Calculated properties

R8 Si (R-3) by PBE -> bulk modulus B 80 GPa [measured: bulk modulus 108 GPa (Si-XII (r8), pressure derivative fixed at 5, compression)]
Cr (Im-3m) by PET-MAD-S 1.6 (machine-learned potential) -> bulk modulus B 156 GPa [measured: bulk modulus 160 GPa (bcc)]
GaPO4 (I-4) by PBEsol -> bulk modulus B 24 GPa
ZrNbBSi (R3m) by PET-OMat-S (machine-learned potential) -> bulk modulus B 154 GPa
ZnSiO3 ilmenite by MACE-MPA-0 (machine-learned potential) -> bulk modulus B 171 GPa [measured: bulk modulus 216 GPa (ilmenite, static compression XRD)]
zinc-blende InP (F-43m) by SevenNet-l3i5 (machine-learned potential) -> bulk modulus B 65 GPa [measured: bulk modulus 71.1 GPa]
Zn2SnGeN4 (Pc) by PET-OMat-S (machine-learned potential) -> bulk modulus B 142 GPa
Li2ZnSnS4 (I-4) by MACE-MPA-0 (machine-learned potential) -> bulk modulus B 38 GPa
NbGe2 (I4/mmm) by PBE -> bulk modulus B 139 GPa
Zn2SeTe (P3m1) by PBEsol -> bulk modulus B 56 GPa
IrCoNi2Si4 (Pm) by MACE-MPA-0 (machine-learned potential) -> bulk modulus B 172 GPa
PbMgSeTe (R3m) by PET-OMat-S (machine-learned potential) -> bulk modulus B 44 GPa